Simulation summary

| compound | space group | system | functional | remark | result | lab value |
|---|---|---|---|---|---|---|
| Pt₂SSe₃ | P3m1, no. 156 | - | PBE+D3(BJ) | - | a 3.723 angstrom; cell length c 19.08 angstrom; density 9.557 g/cc; average nearest-neighbor distance 2.489 angstrom | - |
| Ni₆TlIn₃ | P6₃/mmc, no. 194 | - | PBE | - | volume per atom 16 Å³ per atom | - |
| CuAu-ordered Ga2PAs | P-4m2 | - | PET-OMat-S (machine-learned potential) | without LO-TO splitting | highest phonon wavenumber at q = 0 (without LO–TO splitting) 332 1/cm | - |
| MnFeCo3Pt3 | R-3m | - | WC | - | heat of formation -0.1 eV atom⁻¹ | - |
| cadmium monosulfide (CdS) | P6̄m2, no. 187 | - | r²SCAN | doubtful: it includes the strain energy of another functional's geometry | relative energy vs. the wurtzite polymorph 307.8 meV per atom | - |
| VNiSi | F4̄3m, no. 216 | - | PW91 | - | magnetic moment 0.3 μ_B/atom | - |
| Ni6InSn | P4/mmm | - | revPBE | - | magnetic moment 0.1 μ_B/atom | - |
| lacunar spinel Mo₄GaSe₈ | - | +2.4% biaxial strain in the (110) plane, other dimensions held | MACE-MPA-0 (machine-learned potential) | - | ΔE vs. the undeformed cell 12.34 meV per atom; average in-plane stress (σ_xx + σ_yy)/2 (tensile > 0) 3.675 GPa | - |
| Sc₄InN₅ | R3̄m, no. 166 | +1.6% biaxial strain in the (0001) plane | PBEsol | - | volume per atom 12 Å³ per atom | - |
| GaAlAsSb | R3m | at 2 GPa | PBE | - | volume change -3.288 % | - |
| beta-hafnium chloronitride | - | +0.5% biaxial strain in the (0001) plane | PBE+D3(BJ) | - | ΔE vs. the undeformed cell 0.621 meV per atom; average in-plane stress (σ_xx + σ_yy)/2 (tensile > 0) 1.284 GPa | - |
| Cu2SnBi | P-6m2 | - | PBE | doubtful | Fermi velocity averaged over the Fermi surface 8.421 10⁵ m/s | - |
| VW₂ | Fmmm, no. 69 | - | RPBE | - | DOS near E_F (about ±0.2 eV) 0.595 states/eV per atom; Fermi velocity averaged over the Fermi surface 5.779 10⁵ m/s | - |
| BaMn2As2 | I4/mmm | +0.5% biaxial strain in the (001) plane | PBEsol | doubtful | DOS near E_F (about ±0.2 eV) 0.190 states/eV per atom | - |
| NaIrSi₃ | I4mm, no. 107 | - | PBEsol | - | c-axis resistivity–mean free path product 21.18 10⁻¹⁶ Ω m² | - |
| cubic CsPbF3 | Pm-3m | +1.5% biaxial strain in the (001) plane, other dimensions held | PBEsol | - | ΔE vs. the undeformed cell 2.637 meV per atom; average in-plane stress (σ_xx + σ_yy)/2 (tensile > 0) 1.555 GPa | - |
| Ba₂PbSnO₆ | P4/mmm, no. 123 | +1% biaxial strain in the (001) plane, other dimensions held | PBEsol | doubtful | DOS near E_F (about ±0.2 eV) 0.058 states/eV per atom | - |
| Mn₃CuAs₂ | P4mm, no. 99 | +3.6% uniaxial strain along [110] | PBEsol | - | magnetic moment 1.1 μ_B/atom | - |
| Re₂MoO₉ | Cmmm, no. 65 | - | PW91 | - | heat of formation -1.8 eV atom⁻¹ | - |
| CoAuZn₂ | P4/mmm, no. 123 | - | r2SCAN+rVV10 | - | calculated bandgap energy 0.0 eV | - |
| zinc-blende SiGe | - | - | GFN1-xTB (tight binding) | - | G_H 39.32 GPa; VRH Young's modulus 100.7 GPa; total-energy difference E − E_Pmc21 15.67 meV per atom | - |
| Bi₂RuCoO₆ | P4/mmm, no. 123 | - | r²SCAN | - | magnetic moment 0.4 μ_B/atom | - |
| BiSb₃SeTe₅ | Cm, no. 8 | -3% biaxial strain in the (100) plane | SevenNet-0+D3(BJ) (machine-learned potential) | - | volume per atom 30 Å³ per atom | - |
| Cs5RbBr6 | P-3m1 | on the lattice of Cs5RbCl6 | HSE06@PBE | - | calculated E_g (direct) 5.872 eV | - |
| silicon(IV) oxide (SiO₂) | C2, no. 5 | -2% uniaxial strain along [010] | BKS (force field) | - | volume per atom 18 Å³ per atom | unstrained SiO2 (P3221): volume 12.56 Å³/atom (298 K, diffraction) |
| Ta₃V₃GaGe | R3, no. 146 | - | PET-MAD-S 1.6 (machine-learned potential) | - | lowest zone-center optical phonon frequency (negative if imaginary) 100.4 1/cm | - |
| beta-carborundum | - | - | GW (G0W0 from PBE) | - | calculated E_g (direct) 5.615 eV | smallest direct gap 6.0 eV (3C, 298 K) |
| NiAuCo₂In₂ | P3m1, no. 156 | - | BLYP | - | volume per atom 16 Å³ per atom | - |
| CdHgTe2 | P-6m2 | at 1 GPa | RPBE | - | Fermi velocity averaged over the Fermi surface 2.984 10⁵ m/s | - |
| SrNi₂S₃O₉ | P2₁, no. 4 | - | PBE+U | - | magnetic moment 0.0 μ_B/atom | - |
| SrMg2Bi2 | P-3m1 | - | HSE06@PBE | - | calculated bandgap energy 1.0 eV | - |
| Nb₃ZrN₄ | C2/m, no. 12 | - | TPSS | - | DOS near E_F (about ±0.2 eV) 0.313 states/eV per atom | - |